Task: estimate the DFT (r2SCAN) result for orthorhombic Y2S3 (diyttrium trisulfide) (Pnma).
Answer: magnetization M 0.0 μB per atom

Task: estimate the DFT (r2SCAN) result for tetragonal MnAl3 (I4/mmm).
Answer: largest atomic magnetic moment 2.90 Bohr magnetons, μ_0M_s 0.00 T, absolute spin polarisation at the Fermi level 0.00 % and magnetic energy difference ΔE = E_other − E_FM (lowest-energy other order) -39 meV per magnetic atom

Task: estimate the r²SCAN+rVV10 result for rhombohedral Sb16Te3 (R-3m).
Answer: calculated band gap E_g 0.0 eV

Task: estimate the DFT (r2SCAN) result for Sr2Zn3Si (Cm).
Answer: ρ_calc 4.83 g/cc, E_hull (compound itself excluded from the hull) 57 meV atom⁻¹, cohesive energy 2.44 eV per atom and electronic DOS g(E_F) 0.45 per eV per atom

Task: estimate the DFT (r2SCAN) result for Li2SrSiO4 (I-42m).
Answer: shear modulus 56.3 GPa and Young's modulus (Y) 142 GPa

Q: What does DFT (r2SCAN) give for monoclinic CrTe5 (P2/m)?
A: The E_form is -0.1 eV per atom.

Task: estimate the r²SCAN+U result for triclinic Mn5Ti(PO4)6 (P1).
Answer: E_form -2.4 eV per atom

Task: estimate the DFT (r2SCAN) result for the (110) surface of Ta2VO6 (P42/mnm).
Answer: vacuum work function 4.2 eV

Q: What does DFT (r2SCAN) give for monoclinic Co2GeSi (P21)?
A: The shear modulus is 106 GPa and the Young's modulus (Y) is 273 GPa.

Q: What does DFT (r2SCAN) give for Na5GaF8 (Cmmm)?
A: The magnetization M is 0.0 μB per atom.

Q: What does DFT (r2SCAN) give for the (112) surface of GdCoAl4 (Cmcm)?
A: The γ_surf is 1.5 J/m^2.

Task: estimate the r²SCAN+rVV10 result for tetragonal Nb3Tc2 (I4/mmm).
Answer: magnetization M 0.0 μB per atom

Task: estimate the hybrid DFT (HSE06) result for orthorhombic CaO3 (Aea2).
Answer: magnetization M 0.0 μB per atom

Task: estimate the DFT (r2SCAN) result for K2SrBe2F8 (R-3m).
Answer: ρ_calc 3.28 g/cc, E_hull (compound itself excluded from the hull) 0 meV atom⁻¹ and cohesive energy 5.00 eV per atom

Task: estimate the DFT (r2SCAN) result for rhombohedral Nb2VC2 (R-3m).
Answer: E_form -0.6 eV per atom

Q: What does DFT (r2SCAN) give for umangite (Cu3Se2)?
A: The mean Li half-cell voltage on discharge to 0.05 V is 1.42 V, the lithium storage capacity with a lower cutoff voltage of 0.05 V is 423 mAh/g and the volumetric change when discharged against lithium to a 0.05 V cut-off is 93 %.

Q: What does r²SCAN+rVV10 give for monoclinic Hg3Se2S (Cc)?
A: The bulk modulus B is 56 GPa.

Task: estimate the DFT (r2SCAN) result for Mn17Fe12 (I-43m).
Answer: ρ_calc 6.99 g/cc, E_hull (compound itself excluded from the hull) 112 meV atom⁻¹, cohesive energy 3.71 eV per atom and electronic DOS g(E_F) 0.57 per eV per atom

Task: estimate the DFT (r2SCAN) result for monoclinic Sr3Ni3Ga4 (C2/m).
Answer: ρ_calc 5.34 g/cc, E_hull (compound itself excluded from the hull) 186 meV atom⁻¹, cohesive energy 3.35 eV per atom and electronic DOS g(E_F) 0.60 per eV per atom

Q: What does DFT (r2SCAN) give for trigonal Ca6N3ClF2 (P-3m1)?
A: The average volume per atom is 16 Å³/atom.

Task: estimate the r²SCAN+rVV10 result for orthorhombic Rb2AgNbSe4 (Fddd).
Answer: magnetization M 0.0 μB per atom

Q: What does DFT (r2SCAN) give for tetragonal Ti5Zn2Ga (I4/mmm) (remark: the magnetic order is undecided)?
A: The largest atomic magnetic moment is 0.57 Bohr magnetons, the μ_0M_s is 0.21 T and the absolute spin polarisation at the Fermi level is 5 %.

Q: What does DFT (r2SCAN) give for tetragonal Ti2CuIn (I4/mmm)?
A: The shear modulus is 57 GPa and the Young's modulus (Y) is 148 GPa.

Q: What does vdW-DF-cx give for Ti5Te4 (I4/m)?
A: The average volume per atom is 21 Å³/atom.
Measurements on it find a volume of 21.65 Å³/atom (diffraction).